1. rhombohedral AgLaO2 [R-3m], (11-20) surface, slab thickness = 7.6 Å: PBE+D3(BJ) electron affinity χ 1.68 eV
2. MgCdSe2 [R3m], (11-20) surface, 10.8 Å film: r2SCAN+rVV10 (remark: doubtful: it includes the strain energy of another functional's geometry) surface formation energy 0.55 J/m2
3. 2H-TaS2 [P63/mmc], sheet, 2 layers: AM05 WF 5.91 eV [measured: TaS2 (P63/mmc): work function 5.6 eV]
4. monoclinic ordered SnS0.5Se0.5 [P21/m]: PBE+rVV10L average volume per atom 25.7 Å^3/atom
5. cubic MgMnO8Rh4 [F-43m]: r2SCAN meta-GGA net magnetization 0.36 μ_B/atom
6. fcc Ag, Au_{Ag} defect, 1/27 substitution: r2SCAN meta-GGA unit cell dimension a 4.106 angstrom, avg. dopant–NN distance (12 neighbors) 2.907 angstrom, relative change in volume per atom 0.061 %
7. AsGeSe, neutral V_{Se} defect in a sheet, calculated in a cell of 24 atoms: HSE06 hybrid DFT calculated largest spacing between adjacent energy levels near the Fermi level 2.005 eV, calculated energy gap between occupied and unoccupied states 2.005 eV
8. cubic ordered InSb0.75As0.25 [P-43m]: PBE+D3(BJ) (remark: doubtful) Γ-point frequency of the computational cell's topmost phonon branch 188.7 1/cm
9. monoclinic AsS2SeTl3 [Cm]: DFT (PBEsol) formation enthalpy -0.28 eV/atom
10. tetragonal Au2Y3 [P4/mbm], (100) surface, slab thickness = 8.0 Å: DFT (PBEsol) avg. NN distance rNN 2.905 angstrom, film thickness (nucleus to nucleus) 6.285 angstrom, shortest interatomic distance 2.897 angstrom
11. Ba2ZrSnO6 [Fm-3m]: DFT (PBEsol) average volume per atom 14.3 Å^3/atom
12. monoclinic Cr5S5Te3 [Cm]: HSE06 hybrid DFT maximum spin magnetic moment on a single atom 3.022 μ_B
13. rock-salt NTi: DFT (PBEsol) formation enthalpy -1.93 eV/atom [measured: formation enthalpy -337.9 kJ/mol (fcc metal lattice, 298 K)]
14. Ge3Sn [Pmn21]: PET-MAD-S 1.6 (machine-learned potential) average volume per atom 25.9 Å^3/atom
15. orthorhombic PtSi [Pnma], (100) surface, slab thickness = 11.2 Å: optB88-vdW (remark: doubtful: it includes the strain energy of another functional's geometry) surface formation energy 1.67 J/m2
16. trigonal AsGaInSb [P3m1], (11-20) surface, slab thickness = 4.3 Å: DFT-LDA electron affinity χ 3.94 eV